Compound & Symmetry & Case & Theory & Remark & Result & expt. \\
\hline
trigonal Ca3Cu2Pb2P4 & P-3m1 & scheme: MBD-FI, parts: layers & the tool for HSE06 with many-body dispersion & - & HSE06 interlayer binding energy without van der Waals correction 3.8 meV Å⁻² & - \\
tetragonal GdFe2Ge2 & I4/mmm & - & DFT (r2SCAN) & the magnetic order is undecided & maximum local moment m_max 7.07 μ_B; magnetic polarization J 1.71 T; abs(P(E_F)) 5 %; FM stabilisation energy against the most favourable competing order 3 meV per magnetic atom & - \\
orthorhombic SrLu2S4 & Pnma & - & hybrid DFT (HSE06) & - & calculated electronic band gap 2.53 eV & - \\
ScSe2S & Cmcm & - & r2SCAN+rVV10 & - & total magnetic moment per atom 0.00 μB/atom & - \\
Ca2Pt2Sn3 & Cmcm & - & r2SCAN+rVV10 & - & volumetric mass density 8.47 g/cm³; energy relative to the most stable decomposition products 149 meV per atom; energy of cohesion 4.60 eV atom⁻¹; electronic density of states at the Fermi level N(E_F) 0.33 per eV per atom & - \\
trigonal Fe7Co2 (01-11) surface & P-3m1 & - & DFT (r2SCAN) & - & electron work function 3.89 eV & - \\
tetragonal Pb3SnTe4 (110) surface & P4/mmm & - & RPBE & - & DFT (RPBE) adsorption energy for O* 1.73 eV & - \\
Th2S3-type Ti2O3 & Pnma & - & DFT (r2SCAN) & - & average volume per atom 9.0 Å³/atom & Ti2O3 (R-3c): volume = 10.44 Å³/atom (diffraction) \\